Calculated properties

formula  space group  system  method  remark  result  experiment
rhombohedral Br3Cl3Cr2  R3  isolated sheet, 1-layer slab  rev-vdW-DF2  -  largest on-site spin moment 2.875 μ_B  -
HfO2  P42/nmc  (100) surface, 3.6 Å film  HSE03  -  valence band maximum below the vacuum level 6.90 eV  -
rhombohedral AlIn3O6  R3  -  r2SCAN+rVV10  -  calculated band gap E_g 2.45 eV  -
Na2K2HCl3  I4/mmm  -  RPBE  -  E_form -1.36 eV/atom  -
Hf4SSe6Te  Pm  neutral Se vacancy (site 1 of 6), 24-atom cell  DFT (LDA)  doubtful: the moment doesn't fit the electron count, so bands are partly filled on this k-mesh  total magnetic moment per cell 1.379 μ_B; largest on-site spin moment 0.343 μ_B  -
cubic InSr3  Fm-3m  -  DFT (PBE)  -  V/N 40.6 Å³ per atom  -
LaOI  P4/nmm  -  SevenNet-l3i5+D3(BJ) (machine-learned potential)  -  V/N 26.1 Å³ per atom  volume 26.12 Å³/atom (diffraction)
AuCuSnBi  P3m1  -  PET-OMat-S (machine-learned potential)  -  V/N 22.9 Å³ per atom  -
rhombohedral C4Si (10-11)  R-3m  film thickness 4.8 Å  DFT (PBEsol)  -  average nearest-neighbor distance 1.519 Å; film thickness t from the outermost nuclear positions 5.125 Å; shortest interatomic distance 1.344 Å  -
tetragonal CdLi  P4/mmm  -  rSCAN  -  density of states within about 0.4 eV of the Fermi energy 0.293 states/eV per atom  -
trigonal CdTe2Zn (11-20)  P3m1  film thickness 9.0 Å  WC  -  valence band maximum below the vacuum level 5.48 eV  -
trigonal BiGa2InSb2 (11-20)  P3m1  film thickness 6.7 Å  DFT (PBE)  doubtful  density of states within about 0.2 eV of the Fermi energy 0.077 states/eV per atom  -
rhombohedral CHfNTi  R3m  -  rev-vdW-DF2  -  density of states within about 0.4 eV of the Fermi energy 0.300 states/eV per atom  -
monoclinic Al3N8Nb3  Pm  -  SevenNet-l3i5 (machine-learned potential)  -  G_VRH 42.03 GPa; Young's modulus (Voigt–Reuss–Hill average) 112.6 GPa; highest Γ-point phonon frequency of the simulation cell 877.7 1/cm; ν_H 0.340; longitudinal acoustic velocity (polycrystalline average) 6.510 km s⁻¹; v_t (polycrystal) 3.207 km s⁻¹  -
cubic B3GaP4  P-43m  -  DFT (LDA)  -  G_VRH 117.8 GPa; Young's modulus (Voigt–Reuss–Hill average) 277.5 GPa; single-crystal elastic constant C11 271.4 GPa; single-crystal elastic constant C12 79.37 GPa; single-crystal elastic constant C44 135.1 GPa; ν_H 0.177  -
HfSn3S8  P1  neutral Sn vacancy (site 2 of 3), 24-atom cell  PBE+D3(BJ)  -  average outward displacement of the defect's nearest neighbors -0.352 Å; maximum host-atom displacement 2.006 Å  -
tetragonal Ag2GaInTe4  I-4  -  SevenNet-l3i5 (machine-learned potential)  -  θ_D from elastic constants 153.0 K  -
Ba2OS  P3m1  (11-20) surface, 6.9 Å film  HSE06@PBE  -  calculated smallest valence-to-conduction band gap at the same k-point 2.998 eV  -
monoclinic BrCdS2Sb  C2/m  silicon-on-antimony substitution (Si_Sb), with 25% silicon  HSE06@PBE  doubtful  calculated maximum bandgap in the neighbourhood of the Fermi energy 0.988 eV  -
orthorhombic MoSi8W3  Cmmm  tantalum-on-tungsten substitution (Ta_W) (site 1 of 2), 1/9 substitution  DFT (r2SCAN)  -  density of states within about 0.4 eV of the Fermi energy 0.168 states/eV per atom  -
MoC  P63/mmc  (10-10) surface, 7.5 Å film  DFT (PBE)  -  specific surface energy 2.22 J m-2  -
tetragonal AlRu2Ta  P4/mmm  germanium-on-aluminum substitution (Ge_Al), with 25% germanium  DFT (LDA)  doubtful  density of states within about 0.4 eV of the Fermi energy 0.430 states/eV per atom  -
hexagonal tungsten(IV) sulfide  P63/mmc  gallium-on-tungsten substitution (Ga_W), with 12.5% gallium  DFT (PBEsol)  doubtful  total magnetic moment per cell 0.000 μ_B; largest on-site spin moment 0.000 μ_B  -
tetragonal HfO4Zr (1 0 0)  I-4m2  film thickness 4.0 Å  revPBE  -  calculated smallest valence-to-conduction band gap at the same k-point 4.722 eV  -